Simulation summary

In experiments on PtSb2 (Pa-3), the formation enthalpy is -161 kJ/mol (at 298 K, by direct synthesis calorimetry). Within RPA@r²SCAN, PtSb2 in Fm-3m is found to have an enthalpy of formation of -0.24 eV per atom. Within PBEsol, ordered PbSe<sub>0.5</sub>Te<sub>0.25</sub>S<sub>0.25</sub> in Cm is found to have an average volume per atom of 28.9 Å3/atom. Within PBEsol+DMFT, Hf<sub>2</sub>MoPd in P4/mmm is found to have a largest paramagnetic-state d-shell local moment at long times of 0.117 μB, a max. instantaneous d moment of 1.712 μB and a ratio of the quasiparticle effective mass to the band mass of 1.066. Sc<sub>3</sub>RuAg<sub>2</sub> in P4/mmm (in the unit cell of Sc<sub>3</sub>RuPt<sub>2</sub>) was studied in SCAN, where its N(E) within ~0.2 eV of E<sub>F</sub> equals 0.521 states/eV per atom. Within LDA, NiAgIn<sub>4</sub> in P4/mmm is found to have an enthalpy of formation of -0.04 eV per atom. silica in I-42d (+3% uniaxial deformation along [110]) was studied in non-SCC DFTB (tight binding), where its total energy per atom referenced to zero strain equals 1.945 meV atom⁻¹ and its σ<sub>uniaxial</sub> (tensile > 0) equals 1.492 GPa. Within LDA, Mg3ZnO4 in Cmmm (+1% biaxial strain in the (001) plane) is found to have a total energy per atom referenced to zero strain of 2.167 meV atom⁻¹ and an avg. in-plane stress (+ = tension) of 3.712 GPa. Within SOGGA, CuCdGaS<sub>3</sub> in Cm is found to have an enthalpy of formation of -0.57 eV per atom. Within HSE06, SrPdAs in P63/mmc is found to have a theoretical E<sub>g</sub> of 0.00 eV. Within HISS, YCd<sub>2</sub>BiO<sub>6</sub> in R3 is found to have a bulk modulus of 161 GPa. indium arsenate in I4<sub>1</sub>/a was studied in PBEsol (remark: without LO-TO splitting), where its highest optical phonon frequency at Γ equals 776 cm^-1. Within r²SCAN, ordered BaScAgS<sub>2</sub>Te<sub>0.5</sub>Se<sub>0.5</sub> in Amm2 is found to have a maximum phonon frequency at Γ (simulation cell) of 295.5 cm^-1.